DFT results

We ran BEEF-vdW on a P_O center in Y3O (R-3c) (substituted fraction x = 1/8) and found that its density of states within about 0.4 eV of the Fermi level is 1.115 states/eV per atom.
We ran r2SCAN on a Pd_Cu center in Hf3Cu2Al7 (C2/m) (substituted fraction x = 1/6) and found that its density of states within about 0.4 eV of the Fermi level is 0.305 states/eV per atom.
We ran r2SCAN on ordered Pd3Al0.5In0.5 (Fm-3m) and found that its density of states within about 0.4 eV of the Fermi level is 0.702 states/eV per atom, its shear modulus (Hill average) is 46.29 GPa, its Young's modulus (Hill average) is 127.4 GPa, its elastic constant C11 is 198.7 GPa, its elastic constant C12 is 157.1 GPa and its elastic constant C44 is 78.36 GPa.
When a neutral Hf vacancy in SrHfIr2Al (I-4m2) (25-atom cell) is calculated with GAM, the density of states within about 0.4 eV of the Fermi level is 0.488 states/eV per atom.
When Pd substituting for Ag (site 2 of 3) in Ag5Cu3 (R-3m) (1 in 20) is calculated with BEEF-vdW, the density of states within about 0.4 eV of the Fermi level is 0.284 states/eV per atom.
We ran HISS on a Li_Zn center in NbPd5Zn (P4/mmm) (substituted fraction x = 1/4) and found that its density of states within about 0.4 eV of the Fermi level is 0.191 states/eV per atom.
We ran GAM on tricobalt tellurate (R3) (remark: not the ground state) and found that its density of states within about 0.4 eV of the Fermi level is 0.807 states/eV per atom, its spin polarisation near the Fermi level is -98.01 % and its largest spin moment on one atom is 2.622 μB. Experimentally, Co3TeO6 (R3) has an ordered moment of 2.87 μB (for Co, 1.5 K, neutron powder diffraction).
We ran PBEsol on LiIrF6 (R-3) and found that its density of states within about 0.4 eV of the Fermi level is 0.518 states/eV per atom, its spin polarisation near the Fermi level is -90.82 % and its largest spin moment on one atom is 0.983 μB.
When a Li_Ni center in CuAl2-type Ta2Ni (substituted fraction x = 1/8) is calculated with PBEsol, the density of states within about 0.4 eV of the Fermi level is 0.953 states/eV per atom.
We ran HSE06 on a neutral Pd vacancy (14-fold site) in V3Pd4 (P6/mmm) (28-atom cell) and found that its density of states within about 0.4 eV of the Fermi level is 0.751 states/eV per atom.
When a Nb_Sn center in diamond cubic tin (substituted fraction x = 1/32) is calculated with HSE12s, the density of states within about 0.4 eV of the Fermi level is 0.214 states/eV per atom.
When TaTiCo6 (Pmm2) is calculated with PBEsol, the density of states within about 0.4 eV of the Fermi level is 1.204 states/eV per atom, the spin polarisation near the Fermi level is -33.97 % and the largest spin moment on one atom is 0.981 μB.
When NbPdGe (Pnma) is calculated with r2SCAN, the density of states within about 0.4 eV of the Fermi level is 0.542 states/eV per atom, the shear modulus (Hill average) is 65.61 GPa, the Young's modulus (Hill average) is 176.3 GPa, the Poisson's ratio (Hill average) is 0.343, the longitudinal speed of sound in a polycrystal is 5.384 km/s and the transverse speed of sound in a polycrystal is 2.629 km/s.
We ran PBEsol on a Co_Fe center in Fe3Ge2 (C2/m) (substituted fraction x = 1/18) and found that its density of states within about 0.4 eV of the Fermi level is 0.781 states/eV per atom, its spin polarisation near the Fermi level is -44.29 %, its net spin moment of the cell is 28.09 μB and its largest spin moment on one atom is 1.783 μB.
We ran WC on a neutral Fe_Au center in FeRh4AuGa2 (P4/mmm) (cell size N_atoms = 32) and found that its density of states within about 0.4 eV of the Fermi level is 0.671 states/eV per atom, its spin polarisation near the Fermi level is -5.52 %, its net spin moment of the cell is 21.68 μB and its largest spin moment on one atom is 3.179 μB.
When a Ta_Pt center in FePt2Ni (P4/mmm) (substituted fraction x = 1/16) is calculated with vdW-DF2, the density of states within about 0.4 eV of the Fermi level is 1.023 states/eV per atom, the spin polarisation near the Fermi level is -44.70 %, the net spin moment of the cell is 31.41 μB and the largest spin moment on one atom is 2.895 μB.
When a P_N center in W3Ni2N (P4_132) (substituted fraction x = 1/4) is calculated with HSE06, the density of states within about 0.4 eV of the Fermi level is 0.420 states/eV per atom.
When a Sb_Ge center (site 1 of 5) in Sn3Si5C3Ge5 (Pm) (substituted fraction x = 1/10) is calculated with HISS, the density of states within about 0.4 eV of the Fermi level is 0.107 states/eV per atom.
When a neutral Ge_Ga center (5-fold site) in Ba2Zn4Ga3Ge (C222) (cell size N_atoms = 30) is calculated with HSE06, the density of states within about 0.4 eV of the Fermi level is 0.345 states/eV per atom.
When Nb2WGe6 (C222) is calculated with AM05, the density of states within about 0.4 eV of the Fermi level is 0.356 states/eV per atom.
When BaPtPdIn2 (P4/nmm) is calculated with r2SCAN, the density of states within about 0.4 eV of the Fermi level is 0.522 states/eV per atom.
We ran PBEsol on HfSc2Ru2Ga (I4/mmm) and found that its density of states within about 0.4 eV of the Fermi level is 0.394 states/eV per atom, its shear modulus (Hill average) is 70.92 GPa, its Young's modulus (Hill average) is 182.2 GPa, its highest zone-centre vibration of the computed cell is 310.3 cm⁻¹, its energy of mixing from Sc3Ru2Ga and Hf3Ru2Ga in the P4/mmm structure is -23.64 meV/atom and its Poisson's ratio (Hill average) is 0.284.
When an Ir_Nb center (site 2 of 2) in niobium diselenide (P6_3/mmc) (substituted fraction x = 1/12) is calculated with optB86b-vdW, the density of states within about 0.4 eV of the Fermi level is 0.608 states/eV per atom.
When Ta2NbSe3 (R32) is calculated with r2SCAN, the density of states within about 0.4 eV of the Fermi level is 0.658 states/eV per atom, the shear modulus (Hill average) is 81.55 GPa, the Young's modulus (Hill average) is 210.7 GPa, the Poisson's ratio (Hill average) is 0.292, the longitudinal speed of sound in a polycrystal is 5.061 km/s and the transverse speed of sound in a polycrystal is 2.743 km/s.
When SrAg2Si2 (I4/mmm) is calculated with r2SCAN, the density of states within about 0.4 eV of the Fermi level is 0.296 states/eV per atom.
When an Al_B center in Ca2IrB (R3m) (substituted fraction x = 1/13) is calculated with HSE06, the density of states within about 0.4 eV of the Fermi level is 0.433 states/eV per atom.
We ran r2SCAN on a Nb_Ta center (site 3 of 3) in HfTa3C3 (R3m) (substituted fraction x = 1/12) and found that its density of states within about 0.4 eV of the Fermi level is 0.381 states/eV per atom.
We ran HSE12 on a neutral V_Al center in Ba2Au3Zn4Al (P-4m2) (cell size N_atoms = 40) and found that its density of states within about 0.4 eV of the Fermi level is 0.402 states/eV per atom.
When a W_Ta center in MAX-phase Ta2GaC (substituted fraction x = 1/16) is calculated with HSE06, the density of states within about 0.4 eV of the Fermi level is 0.288 states/eV per atom.
We ran HSE06 on Mg4Ag3Sn (R-3m) and found that its density of states within about 0.4 eV of the Fermi level is 0.237 states/eV per atom.
When Cu substituting for Ga in La2Au4GaGe3 (P-4m2) (1 in 4) is calculated with r2SCAN, the density of states within about 0.4 eV of the Fermi level is 0.354 states/eV per atom.
We ran r2SCAN on a Fe_Ge center in Hf3Ge2 (P4/mbm) (substituted fraction x = 1/12) and found that its density of states within about 0.4 eV of the Fermi level is 0.646 states/eV per atom.